At the r2SCAN level, the Mg-Pd-Pb compound MgPd<sub>2</sub>Pb (I4/mmm, tetragonal) shows a net magnetic moment μ of 0.0 μB/atom.
According to r²SCAN+U, V<sub>5</sub>O<sub>12</sub> (vanadium oxide) (P-1, triclinic) has a net magnetic moment μ of 0.0 μB/atom.
According to HSE06, CsTiO(OH)<sub>3</sub> (R-3m, rhombohedral) has a theoretical band-gap energy of 6.5 eV.
According to r²SCAN+rVV10, MoB<sub>4</sub> (molybdenum boride) (P6<sub>3</sub>/mmc, hexagonal) has a bulk modulus B of 292 GPa.
According to r2SCAN, PbZr<sub>11</sub>N<sub>16</sub> (lead zirconium nitride) (Pm, monoclinic) has a net magnetic moment μ of 0.0 μB/atom.
According to HSE06, BaNb<sub>2</sub>O<sub>6</sub> (barium niobium oxide) (P-31m, trigonal) has a theoretical minimum direct band gap of 5.19 eV and a theoretical E<sub>gap</sub> with SO coupling of 4.93 eV. Measurements on BaNb2O6 (C2221) find a band gap of 3.77 eV (powder, diffuse reflectance).
At the r2SCAN level, the Ti-Ru-Rh-Hg compound Ti<sub>7</sub>RuRh<sub>5</sub>Hg<sub>2</sub> (I4mm, tetragonal) shows an average volume per atom of 16 Å³/atom.
According to PET-MAD corrected by r²SCAN+U, by classical dynamics, BaThO<sub>3</sub> (barium thorium oxide) (Pnma, orthorhombic) (element: O, temperature: 1200, vacancies: 2) has a log₁₀ D<sub>tr</sub> of O (or upper bound) at 1200 K for a vacancy fraction of 2% on its sublattice (classical MD, DFT-corrected potential) of -6.80 cm²/s, a logarithm of the oxygen ion conductivity (or its upper limit) at 1200 K with 2% vacancies on the oxygen sublattice of -1.32 log₁₀ of S/cm and an activation energy for O diffusion with 2% O vacancies from MD with a DFT-corrected potential of 0.60 eV.
According to r2SCAN, BaMn3Co8Si3P2 (P4/mmm) has a ρ of 6.85 g cm⁻³, an energy relative to the most stable decomposition products of 24 meV atom⁻¹, an atomization energy per atom of 4.71 eV per atom and a Fermi-level density of states of 0.39 per eV per atom.
At the HSE06 level, La<sub>7</sub>YO<sub>12</sub> (lanthanum yttrium oxide) (C2/c, monoclinic) shows a theoretical band-gap energy of 4.8 eV.
At the r2SCAN level, HfV<sub>2</sub>O<sub>7</sub> (hafnium vanadium oxide) (R-3m, rhombohedral) shows a ΔH<sub>f</sub> of -2.9 eV per atom.
According to r²SCAN+rVV10, ordered Cs<sub>0.5</sub>K<sub>0.5</sub>InSbTe (P-1, triclinic) has a G-modulus of 8 GPa and an E-modulus of 21 GPa.